Calculated properties

crystal & symmetry & case & method & remark & result & experimental value \\
\hline
SrAuSbTe3 & P21/m & (010) surface, 8.8 Å film & DFT-PBEsol & - & surface energy 0.37 J/m2 & - \\
NiPdZn10 & Imm2 & - & HSEsol+SOC & - & theoretical band gap 0.00 eV & - \\
ZrCrCN & R3m & (11-20) face, 7.9 Å film & hybrid DFT (HSE06) & not the ground state & theoretical band gap 0.00 eV & - \\
Co2RhHf3 & P4/mmm & neutral point defect V(Co), 24-atom cell & r2SCAN+rVV10 & - & density of states within about 0.4 eV of the Fermi level 0.588 states/eV per atom; spin polarisation near the Fermi level 40.98 %; net spin moment of the cell 7.232 μB; largest spin moment on one atom 1.519 μB & - \\
CrRb2Cl4 & I4/mmm & - & DFT (r2SCAN) & - & volume 28.8 Å³/atom & volume = 29.78 Å³/atom (diffraction) \\
CuPtZr4 & P4/mmm & point defect Au(Pt), 1 in 4 & PET-OMat-S (machine-learned potential) & - & substitution energy 0.97 eV & - \\
CuGd2O4 & I4/mmm & - & DFT-PBEsol & - & density of states within about 0.4 eV of the Fermi level 0.174 states/eV per atom; spin polarisation near the Fermi level 33.62 %; largest spin moment on one atom 6.844 μB & - \\
Bi2Pd3S2 & C2/m & point defect Mn(Pd) (site 2 of 3), 1 in 12 & hybrid DFT (HSE06) & - & density of states within about 0.4 eV of the Fermi level 0.260 states/eV per atom; spin polarisation near the Fermi level -5.56 %; net spin moment of the cell 3.718 μB; largest spin moment on one atom 3.921 μB & - \\
Co6BaAs4 & I4/mmm & - & DFT (r2SCAN) & - & density of states within about 0.4 eV of the Fermi level 0.613 states/eV per atom & - \\
La2Ir3Ga & R-3m & neutral Ir vacancy, 24-atom cell, from the pure elements & hybrid DFT (HSE06) & doubtful: it includes the strain energy of another functional's geometry & defect formation energy 2.04 eV & - \\
scheelite-type WCaO4 & - & - & hybrid DFT (HSE06) & - & volume 13.2 Å³/atom & volume = 13.03 Å³/atom (diffraction) \\
WSSe & Pm & sheet, 2 layers & r2SCAN+D3(BJ) & - & cleavage energy 0.48 J/m2 & - \\